KCrS2 [R-3m], (11-20) surface, 3.6 Å film | LDA | net spin moment 0.75 μB per atom
Bi₂Se₃(100) [Pnma, orthorhombic], 17.5 Å film | r²SCAN+rVV10 | ionization potential 5.49 eV
chalcopyrite AlCuTe₂(110), 4.3 Å film | revPBE (remark: doubtful: it includes the strain energy of another functional's geometry) | surface energy per unit area 0.22 J/m^2
NbS₆Se₆Sn₄Zr [P3m1, trigonal] | PBE+D3(BJ) | V/N 22.8 A^3/atom
Cd₃SSe₂(001) [Immm, orthorhombic], 11.8 Å film | TPSS (remark: doubtful: it includes the strain energy of another functional's geometry) | surface energy per unit area 0.45 J/m^2
CoCuSi₄ [R3̄m, rhombohedral] | PET-OMat-S (machine-learned potential) | V/N 13.7 A^3/atom
As₂In₃Sb(100) [I4̄m2, tetragonal], 8.8 Å film | r²SCAN | surface energy per unit area 0.50 J/m^2
wurtzite CdS(101̄0) [P6₃mc, hexagonal], 18.1 Å film | Stillinger-Weber (force field) | surface energy per unit area 0.80 J/m^2
zinc-blende BP [F-43m], (110) surface, 16.0 Å film | rev-vdW-DF2 | calculated minimum vertical band gap 1.460 eV; vs lab value: BP (F-43m): smallest direct gap = 4.25 eV (film, photo- and electroreflectance)
GePt₂Si(100) [Pmma, orthorhombic], 7.5 Å film | LDA | N(E) within ~0.2 eV of EF 0.292 states/eV per atom
rhombohedral perovskite GaLaO₃, neutral Ga on the La site, 30-atom cell | PBEsol | calculated maximum gap around the Fermi energy 2.174 eV | calculated E_LUMO − E_HOMO 2.174 eV; vs lab value: undoped GaLaO3 (orthorhombic perovskite, Pnma): band gap = 4.4 eV
CV, (001) surface slab, about 8 Å thick, with Ti for the outermost V | PBEsol | WF 4.10 eV
4H-Cu(101̄0), 4.5 Å film | rSCAN (remark: doubtful: the k-mesh, or the interpolation on it, may be too coarse) | N(E) within ~0.2 eV of EF 0.335 states/eV per atom
CdHgSSe [Pmm2, orthorhombic] | PBE | unit-cell edge length a 4.319 Å | lattice parameter b 4.313 Å | cell length c 6.097 Å | mass density 6.200 g/cm3 | mean nearest-neighbour distance 2.615 Å | average distance d_avg from S to the 4 nearest atoms 2.600 Å
FeMnNiPt [R3m, rhombohedral] | MACE-MPA-0 (machine-learned potential) (remark: not the ground state) | V/N 12.9 A^3/atom
AlGa₃Sb₄ [P3m1, trigonal], Ge atom occupying a Sb lattice site (site 1 of 4), 1 in 16 | MACE-MPA-0 (machine-learned potential) | energy of substitution 0.50 eV